Simulation summary

Q: What does BLYP give for BaN2Zr (P4/nmm) (at 8 GPa) (remark: doubtful)?
A: The low-frequency dielectric constant is 27.7.

Q: What does GGA-PBEsol give for Ba2MgP2 (Cmc2_1) (remark: doubtful)?
A: The low-frequency dielectric constant is 17.4.

Task: estimate the r²SCAN result for Ba2Lu2O5 (P4/mmm) (at 12 GPa).
Answer: low-frequency dielectric constant 26.4

Task: estimate the GGA-PBEsol result for Br5ClInLi2Rb (P1).
Answer: low-frequency dielectric constant 7.2

Task: estimate the GGA-PBEsol result for AuBa2LaO6 (Fm-3m).
Answer: low-frequency dielectric constant 26.8

Q: What does r²SCAN give for In4S4SeTe (Imm2) (+4.5% shear strain between [010] and [001])?
A: The low-frequency dielectric constant is 7.8.

Task: estimate the r²SCAN+D3(BJ)-ATM result for tetragonal barium peroxide (I4/mmm) (+0.75% uniaxial strain along [001]).
Answer: low-frequency dielectric constant 13.7
In the lab, unstrained BaO2 (C11, I4/mmm) shows a static permittivity of 10.7 (at 2 MHz).

Q: What does r²SCAN give for LaO8ScTa2 (C2) (-3% biaxial strain in the (100) plane)?
A: The low-frequency dielectric constant is 27.5.

Task: estimate the r²SCAN result for B3Ca4LaO10 (Cm) (at 5 GPa).
Answer: low-frequency dielectric constant 10.2
Experiment gives B3Ca4LaO10 (Cm) at ambient pressure a static permittivity of 9.87 (along a, free permittivity ε11).

Q: What does GGA-PBEsol give for KRhS2 (P-3m1) (remark: doubtful)?
A: The low-frequency dielectric constant is 11.8.

Q: What does GGA-PBEsol give for Br6KSn2Tl (R3)?
A: The low-frequency dielectric constant is 41.3.

Q: What does r²SCAN give for Ba4Cl5Sb (Immm)?
A: The low-frequency dielectric constant is 8.9.

Q: What does GGA-PBEsol give for B2O6PbSn (R-3)?
A: The low-frequency dielectric constant is 15.0.

Q: What does r²SCAN give for ordered Mg0.75Zn0.25Te (P-43m)?
A: The low-frequency dielectric constant is 8.1.

Task: estimate the GGA-PBEsol result for AlF6Y (Fm-3m) (+1.5% biaxial strain in the (001) plane).
Answer: low-frequency dielectric constant 5.6

Q: What does r²SCAN give for zinc silicate phase II?
A: The low-frequency dielectric constant is 8.9.
As measured, Zn2SiO4 (willemite, R-3) has a static permittivity of 6.6 (ceramic, millimetre-wave frequency).

Task: estimate the GGA-PBEsol result for InGa2AlAs2P2 (P2) (remark: doubtful).
Answer: low-frequency dielectric constant 13.8

Task: estimate the GGA-PBEsol result for Cu2MgS2SiTe2 (Fmm2) (remark: doubtful).
Answer: low-frequency dielectric constant 12.0

Q: What does r²SCAN give for BeMg3Se4 (I-42m)?
A: The low-frequency dielectric constant is 7.2.

Q: What does GGA-PBEsol give for magnesium tantalate (Imm2)?
A: The low-frequency dielectric constant is 82.8.
In the lab, MgTa2O6 (P42/mnm) shows a static permittivity of 28 (ceramic, 298 K).

Task: estimate the GGA-PBEsol result for Li2Se4SnTh (P2/m) (-1% biaxial strain in the (001) plane) (remark: doubtful).
Answer: low-frequency dielectric constant 32.2

Task: estimate the r²SCAN result for Br2Li5N (Immm) (at 12 GPa).
Answer: low-frequency dielectric constant 6.2

Q: What does GGA-PBEsol give for B4 magnesium selenide (+0.75% biaxial strain in the (11-20) plane)?
A: The low-frequency dielectric constant is 7.4.

Q: What does r²SCAN give for monoclinic gallium(III) selenide (+1.5% biaxial strain in the (010) plane)?
A: The low-frequency dielectric constant is 10.6.

Q: What does GGA-PBEsol give for Cd2Zr3O8 (C2/m) (-0.8% uniaxial strain along [001])?
A: The low-frequency dielectric constant is 18.9.

Task: estimate the AM05 result for lithium oxide (Fm-3m) (+2.4% biaxial strain in the (110) plane).
Answer: low-frequency dielectric constant 8.3
When unstrained Li2O (Fm-3m) is measured, the static permittivity is 8.1 (single crystal, 298 K).

Task: estimate the r²SCAN result for SrNiF6 (R-3m) (remark: doubtful: two programs disagree under PBEsol).
Answer: low-frequency dielectric constant 9.3

Task: estimate the r²SCAN+D3(BJ) result for cubic spinel germanium nitride.
Answer: low-frequency dielectric constant 14.5
Measurements on Ge3N4 (phase not stated) find a static permittivity of 6.5 (film).

Q: What does r²SCAN give for Ba2CaO3S3Zn3 (R3) (-3% biaxial strain in the (0001) plane)?
A: The low-frequency dielectric constant is 10.6.

Q: What does GGA-PBEsol give for AuZn2AlTe4 (I-42m) (remark: doubtful)?
A: The low-frequency dielectric constant is 13.2.

Task: estimate the N12 result for H6Li2MgZn (R3).
Answer: low-frequency dielectric constant 15.0

Q: What does GGA-PBEsol give for BeGe2MgP4 (I-4) (on the lattice of MgBeSi2P4) (remark: doubtful)?
A: The low-frequency dielectric constant is 12.2.